crystal & space group & system & method & remark & result & measured \\
\hline
LiRhTe2 & #166 & - & HSE06 hybrid DFT & - & formation energy from the elements -0.7 eV/atom & - \\
CaFeO2 & #12 & - & PET-OMat-S (machine-learned potential) & - & maximum zone-centre vibrational frequency of the computational cell 585.4 cm⁻¹ & - \\
Pd7Ga & Fm-3m & - & MACE-MPA-0 (machine-learned potential) & - & bulk modulus B 147 GPa & - \\
TaPt8 & #139 & uniaxially strained by +1.6% along [100] & PET-OMat-S (machine-learned potential) & - & wavenumber of the lowest-lying optical phonon at the Brillouin zone centre (negative if imaginary) 82.44 cm⁻¹ & - \\
Li2CaCd2Te4 & #12 & - & r2SCAN meta-GGA & - & theoretical density 4.645 g/cm³; average nearest-neighbor distance 2.849 angstrom; lattice parameter along the a axis 16.35 angstrom; lattice parameter b 4.388 angstrom; length of lattice vector c 9.007 angstrom; angle between the a and c axes of the conventional cell 119.2 deg & - \\
BaHfN2 & #129 & - & RS-DDH & - & calculated E_gap 2.4 eV & band gap 2.17 eV (polycrystal, optical absorption edge) \\
chalcopyrite CuInTe2 & - & - & GLLB-SC & - & calculated E_gap 0.7 eV & band gap 0.95 eV \\
Ga4BP5 & I-4 & - & PET-MAD-S 1.6 (machine-learned potential) & without LO-TO splitting & ω_max(Γ) 614 cm⁻¹ & - \\